Calculated properties

DD-PBE0 gives silicon incorporated on the phosphorus sublattice (Si_{P}) in AgScP2O7 (space group C2) (1 of 6 replaced) a theoretical width of the largest electronic gap close to E_F of 4.719 eV, a net spin magnetic moment per cell of 1 Bohr magnetons and a maximum local spin moment of 0.410 Bohr magnetons.
In experiments on undoped Ti2Sr3O7 (layered perovskite, I4/mmm), the band gap is 3.2 eV. DFT-PBEsol predicts that gold incorporated on the titanium sublattice (Au_{Ti}) in Ruddlesden–Popper Ti2Sr3O7 (space group I4/mmm) (1 of 8 replaced) has a theoretical width of the largest electronic gap close to E_F of 0.828 eV and a theoretical HOMO-LUMO gap of 0.000 eV.
sX-LDA predicts that As substituting for S in a sheet of Ga2SeS (1 in 8) has a theoretical width of the largest electronic gap close to E_F of 1.415 eV, a theoretical HOMO-LUMO gap of 0.784 eV, a net spin magnetic moment per cell of 1 Bohr magnetons and a maximum local spin moment of 0.326 Bohr magnetons.
hybrid DFT (HSE06) gives a neutral tellurium-on-selenium antisite defect (Te_{Se}) in Cd3Se2Te (space group I-4m2) (30 atoms/cell) a theoretical width of the largest electronic gap close to E_F of 1.366 eV and a theoretical HOMO-LUMO gap of 1.366 eV.
hybrid DFT (HSE06) gives molybdenum incorporated on the tantalum sublattice (Mo_{Ta}) in TaScSr2O6 (space group C2/m) (1 of 4 replaced) a theoretical width of the largest electronic gap close to E_F of 1.986 eV, a theoretical HOMO-LUMO gap of 1.853 eV, a net spin magnetic moment per cell of 1 Bohr magnetons and a maximum local spin moment of 0.580 Bohr magnetons.
hybrid DFT (HSE06) gives Mn substituting for Al (site 2 of 3) in Ga4Al3N7 (space group Cm) (16.7% Mn) a theoretical width of the largest electronic gap close to E_F of 1.362 eV, a theoretical HOMO-LUMO gap of 1.362 eV, a net spin magnetic moment per cell of 4 Bohr magnetons and a maximum local spin moment of 3.421 Bohr magnetons.
r²SCANh gives CuLaO2 (space group P6_3/mmc) a theoretical width of the largest electronic gap close to E_F of 3.702 eV and a theoretical HOMO-LUMO gap of 3.702 eV.
DFT (LDA) gives Al5Ga3P7As (space group R3m) a theoretical width of the largest electronic gap close to E_F of 1.342 eV and a theoretical HOMO-LUMO gap of 1.342 eV.
In experiments on undoped Zn2SiO4 (willemite, R-3), the band gap is 5.4 eV. hybrid DFT (HSE06) gives manganese incorporated on the silicon sublattice (Mn_{Si}) in wadsleyite-type zinc orthosilicate (1 of 4 replaced) (remark: doubtful) a theoretical width of the largest electronic gap close to E_F of 2.145 eV.
In the lab, Si0.5Ge0.5 (alloy, amorphous) shows an optical gap of 1.45 eV (film, hydrogenated a-Si,Ge:H, about 50 at.% Ge, glow discharge, Tauc plot). hybrid DFT (HSE06) gives Bi substituting for Ge (next to 3 Ge and 1 Si) in SiGe (space group Cmc21) (1 in 18) a theoretical width of the largest electronic gap close to E_F of 0.638 eV and a theoretical HOMO-LUMO gap of 0.000 eV.
hybrid DFT (HSE06) gives a neutral vacant sulfur site (Va_{S}) (next to 3 Sn) in Sn3HfS6Se2 (space group C2/m) (24 atoms/cell) a theoretical width of the largest electronic gap close to E_F of 0.374 eV and a theoretical HOMO-LUMO gap of 0.374 eV.
DD-r²SCANH gives iridium incorporated on the silicon sublattice (Ir_{Si}) in dinickel orthosilicate (space group Fd-3m) (1 of 4 replaced) (remark: doubtful) a theoretical width of the largest electronic gap close to E_F of 1.893 eV, a theoretical HOMO-LUMO gap of 1.893 eV, a net spin magnetic moment per cell of 15 Bohr magnetons and a maximum local spin moment of 1.715 Bohr magnetons.
DFT (r2SCAN) predicts that a neutral nitrogen-on-aluminum antisite defect (N_{Al}) (site 2 of 3) in Al6N5P (space group P31m) (36 atoms/cell) (remark: doubtful) has a theoretical width of the largest electronic gap close to E_F of 1.945 eV.
hybrid DFT (HSE06) gives silver incorporated on the niobium sublattice (Ag_{Nb}) in layered lithium niobite (1 of 8 replaced) (remark: doubtful) a theoretical width of the largest electronic gap close to E_F of 0.552 eV.
hybrid DFT (HSE06) predicts that a neutral vacant oxygen site (Va_{O}) in RaAs2O6 (space group P-31m) (27 atoms/cell) has a theoretical width of the largest electronic gap close to E_F of 2.654 eV and a theoretical HOMO-LUMO gap of 2.654 eV.
hybrid DFT (HSE06) predicts that scandium incorporated on the tantalum sublattice (Sc_{Ta}) (site 1 of 2) in Ta4SrO11 (space group P6_322) (1 of 8 replaced) has a theoretical width of the largest electronic gap close to E_F of 4.695 eV, a theoretical HOMO-LUMO gap of 0.246 eV, a net spin magnetic moment per cell of 2 Bohr magnetons and a maximum local spin moment of 0.353 Bohr magnetons.
r²SCAN+rVV10 predicts that nickel incorporated on the vanadium sublattice (Ni_{V}) in wolframite-type indium orthovanadate (space group P2/c) (1 of 4 replaced) has a theoretical width of the largest electronic gap close to E_F of 1.142 eV and a theoretical HOMO-LUMO gap of 0.000 eV.
DFT-PBEsol predicts that beryllium incorporated on the aluminum sublattice (Be_{Al}) (site 1 of 3) in Al3Ga5As7Sb (space group Pm) (1 of 6 replaced) has a theoretical width of the largest electronic gap close to E_F of 0.448 eV and a theoretical HOMO-LUMO gap of 0.000 eV.
DD-RSH-CAM predicts that antimony incorporated on the arsenic sublattice (Sb_{As}) in Ga3P2As (space group C2/m) (1 of 6 replaced) has a theoretical width of the largest electronic gap close to E_F of 0.968 eV and a theoretical HOMO-LUMO gap of 0.968 eV.
As measured, Mg2SiO4 (forsterite, Pnma) has a band gap of 8.7 eV (300 K, normal-incidence specular reflectance). M08-SO gives wadsleyite (dimagnesium silicate) a theoretical width of the largest electronic gap close to E_F of 9.444 eV and a theoretical HOMO-LUMO gap of 9.444 eV.
hybrid DFT (HSE06) gives indium incorporated on the magnesium sublattice (In_{Mg}) (4-fold site) in magnesium boronitride (space group P4/mmm) (1 of 24 replaced) a theoretical width of the largest electronic gap close to E_F of 1.045 eV and a theoretical HOMO-LUMO gap of 0.000 eV.
hybrid DFT (HSE06) predicts that AlAgSTe (space group I2_12_12_1) has a theoretical width of the largest electronic gap close to E_F of 1.943 eV and a theoretical HOMO-LUMO gap of 1.943 eV.
Experimentally, ZnSnO3 (R-3) has an optical gap of 3.7 eV (at an unstated temperature, by optical absorption). GW (G₀W₀@r²SCAN) predicts that ilmenite-type zinc tin trioxide (space group R-3) has a theoretical width of the largest electronic gap close to E_F of 3.484 eV and a theoretical HOMO-LUMO gap of 3.484 eV.
DD-RSH-CAM predicts that NaLa2C3O9F (space group P-6m2) has a theoretical width of the largest electronic gap close to E_F of 8.832 eV and a theoretical HOMO-LUMO gap of 8.832 eV.
HISS predicts that lead incorporated on the gallium sublattice (Pb_{Ga}) in Ga2Ca3P4 (space group C2/c) (doped with 12.5% lead) (remark: doubtful) has a theoretical width of the largest electronic gap close to E_F of 0.653 eV.
r²SCANh predicts that Sn3GeO8 (space group Cm) has a theoretical width of the largest electronic gap close to E_F of 3.555 eV and a theoretical HOMO-LUMO gap of 3.555 eV.
hybrid DFT (HSE06) predicts that neutral interstitial copper (Cu_{i}) in Ga6InSb7 (space group R3m) (42 atoms/cell) has a theoretical width of the largest electronic gap close to E_F of 0.372 eV and a theoretical HOMO-LUMO gap of 0.000 eV.
When InGaP2 (phase not stated) is measured, the band gap is 1.83 eV (p-type layer in tandem cell). hybrid DFT (HSE06) predicts that Hg substituting for In in InGaP2 (space group R-3m) (1 in 8) has a theoretical width of the largest electronic gap close to E_F of 0.305 eV and a theoretical HOMO-LUMO gap of 0.000 eV.
hybrid DFT (HSE06) predicts that lanthanum incorporated on the gadolinium sublattice (La_{Gd}) in fergusonite gadolinium orthotantalate (space group C2/c) (1 of 4 replaced) has a theoretical width of the largest electronic gap close to E_F of 5.584 eV, a theoretical HOMO-LUMO gap of 5.584 eV, a net spin magnetic moment per cell of 21 Bohr magnetons and a maximum local spin moment of 6.940 Bohr magnetons.
r²SCAN0 predicts that sulfur incorporated on the tellurium sublattice (S_{Te}) (next to 4 Hg) in HgCdSeTe (space group P-4m2) (1 of 8 replaced) has a theoretical width of the largest electronic gap close to E_F of 1.355 eV and a theoretical HOMO-LUMO gap of 1.355 eV.
hybrid DFT (HSE06) gives antimony incorporated on the germanium sublattice (Sb_{Ge}) in ZrSr2GeO6 (space group Fm-3m) (1 of 4 replaced) a theoretical width of the largest electronic gap close to E_F of 4.201 eV and a theoretical HOMO-LUMO gap of 0.000 eV.
HSEsol predicts that Al2B4N5As (space group Cm) has a theoretical width of the largest electronic gap close to E_F of 0.529 eV and a theoretical HOMO-LUMO gap of 0.529 eV.